{"compound": "ScZnAlO4", "space_group": "R3m", "method": "PW91", "remark": "doubtful", "hole effective mass (harmonic mean over directions) [m₀]": 1.957}
{"compound": "wurtzite CdSe", "space_group": "P63mc", "method": "PBE", "hole effective mass (harmonic mean over directions) [m₀]": 0.181, "G_Hill [GPa]": 14.68, "polycrystalline Young's modulus (Hill) [GPa]": 39.67, "C11 [GPa]": 65.39, "C12 [GPa]": 37.22, "measured": "hole mass = 0.6 m_e (density-of-states), shear modulus = 15.3 GPa, Young's modulus = 50 GPa, C11 = 74.9 GPa (single crystal, 300 K), C12 = 45.2 GPa (hexagonal, point group 6mm, single crystal)"}